At the MACE-MPA-0 (machine-learned potential) level, Ba4O12Ru2TaZr (R-3m) ((0001) in-plane biaxial strain of +1%) shows a strain energy of 1.828 meV/atom and a mean in-plane stress (negative in compression) of 1.955 GPa.
At the HLE17 level, Mo2O2ICl7 (P1) (+1.5% biaxial strain in the (100) plane) shows a calculated energy gap of 0.59 eV.
According to HSE12s, Hf2InSc4Tl (P4/mmm) ((001) in-plane biaxial strain of +0.75%) has a calculated energy gap of 0.00 eV.
According to HSE06@PBE, In4CO4 (Cmc21) has a calculated energy gap of 2.25 eV.
According to DFT (r2SCAN), TaFeGa5 (P4/mmm) (-2.25% biaxial strain in the (001) plane) has a cell volume per atom of 14.8 A^3/atom.
Experiment gives Co2FeSi (Fm-3m) a saturation moment per atom of 1.488 μB (full Heusler L21). According to optB88-vdW, Heusler Co2FeSi has a magnetic moment of 1.24 μ_B/atom.
At the PBEsol+DMFT level, CoMo2 (I4/mcm) shows a largest lasting magnetic moment of any d shell in the paramagnetic regime of 0.121 μ_B, a max. instantaneous d moment of 1.786 μ_B and a quasiparticle mass enhancement of 1.215.
According to HSE12s, Au7Cu (Fmmm) has a cell volume per atom of 17.0 A^3/atom.
At the DD-PBE0 level, C6H8N2O2 (P2_1/c) (6 GPa) shows a calculated min. direct gap of 3.983 eV.
Measurements on MnSi (P213) find an ordered moment of 0.4 μB (B20, for Mn, approximate, low-temperature helical phase). According to WC, FeSi-type MnSi has a density of states within about 0.2 eV of the Fermi energy of 0.659 states/eV per atom, a spin polarization near the Fermi level of -49.92 % and a maximum local spin moment of 1.038 μ_B.
At the rev-vdW-DF2 level, S4SeZr (P2/m) shows a cell volume per atom of 22.0 A^3/atom.
According to mTASK, O6Pb2ScTa (I4/m) (6 GPa) has a calculated min. direct gap of 3.918 eV.
At the PET-OMat-S (machine-learned potential) level, Ag2Au (P-3m1) shows a Hill shear modulus of 20.03 GPa, an E_Hill of 56.36 GPa, a second-order elastic constant C11 of 131.6 GPa, a second-order elastic constant C12 of 87.81 GPa, a second-order elastic constant C13 of 80.53 GPa and a second-order elastic constant C33 of 146.4 GPa.
In experiments on AlF6Na3 (P21/c) at ambient pressure, the refractive index is 1.35 (at 5000 nm). According to HSE06+BSE, AlF6Na3 (I4/mmm) (20 GPa) has a binding energy of the lowest Q = 0 exciton of 1.784 eV, a lowest bright exciton energy of 6.756 eV and a n_BSE(589 nm) of 1.394.
At the DFT (r2SCAN) level, MgS6SeZn6 (R3m) (1.5 GPa) shows a directionally averaged hole effective mass (harmonic mean) of 0.469 m0.
At the DFT (r2SCAN) level, NiO4Zn2 (Imma) ((010) in-plane biaxial strain of -0.75%) shows a maximum first-shell bond length around nickel of 1.922 angstrom and an out-of-plane strain ε⊥ for the (010) orientation of 0.607 %.